DFT results

HSE06@PBE run on boron nitride (BN) in #187, (0001) biaxial strain, ε∥ = +3%, ε⊥ = 0 finished: calculated smallest direct gap = 5.551 eV; vs measured: BN (hexagonal (h-BN), P63/mmc): smallest direct gap 6.45 eV (film, doped, 300 K, photocurrent excitation spectroscopy)
PBEsol run on nickeline (nickel arsenide) finished: DOS within ~0.2 eV of EF = 0.563 states/eV per atom, avg. Fermi velocity vF = 5.437 10⁵ m/s, temperature of fusion (T_fus) = 1186 K; vs measured: melting point 968 °C, or 1241 K
r2SCAN run on intermetallic GdZn2 in #191, at p = 3 GPa finished: magnetic moment per atom = 2.56 μB/atom
PBE+U run on Gd2OsSi3 in P63/mmc finished: magnetic moment per atom = 0.00 μB/atom
PBEsol run on As2 In6 P3 Sb1 in #115, at p = 4 GPa finished: atomic volume = 26.0 Å³ per atom
PBE run on intermetallic LiPtGa2 in #225 finished: atomic volume = 14.8 Å³ per atom; vs measured: volume 13.87 Å³/atom (diffraction)
MACE-MPA-0 (machine-learned potential) run on Co4GeSn in P-6m2 finished: bulk modulus = 182 GPa
PBEsol run on CsPbI3 in P4/mbm finished: electron effective mass m* = 0.19 m₀
PBE run on O4 Si1 Sn1 in #5, under biaxial strain of +3% in the (100) plane finished: strain energy = 5.084 meV/atom, average of the two in-plane principal stresses (tension taken as positive) = 1.758 GPa
optB86b-vdW run on titanium aluminide (TiAl) in #187 finished: lowest zone-center optical phonon frequency (negative if imaginary) = 178.8 1/cm
PET-OMAD-S+D3(BJ) (machine-learned potential) run on Ga2TeSe in P-6m2 finished: lowest zone-center optical phonon frequency (negative if imaginary) = 15.09 1/cm
PET-MAD-S 1.6 (machine-learned potential) run on C2 Mo1 Si1 in #156, under biaxial strain of +1.5% in the (11-20) plane finished: strain energy = 6.835 meV/atom, average of the two in-plane principal stresses (tension taken as positive) = 6.442 GPa
rev-vdW-DF2 run on germanium difluoride (GeF2) in #62, ε_[010] = -1.5%, uniaxial finished: largest F–ligand distance in the first coordination shell = 1.989 Å, mean transverse strain ε_trans = 0.423 %
PBE run on HfZrTe2Se2, sheet finished: mean NN distance = 2.753 Å, separation of the outermost nuclei along the surface normal = 3.366 Å, length of lattice vector a = 3.872 Å, lattice parameter b = 6.702 Å, mean distance d_avg of the 6 nearest atoms from the Zr site = 2.809 Å
PBE run on sodium tantalum niobium oxide (Na2TaNbO6) in #146, under biaxial strain of -3% in the (0001) plane finished: strain energy = 17.40 meV/atom, average of the two in-plane principal stresses (tension taken as positive) = -7.848 GPa
PBE run on Ge2 Si1 Sn1 in #8 finished: atomic volume = 25.8 Å³ per atom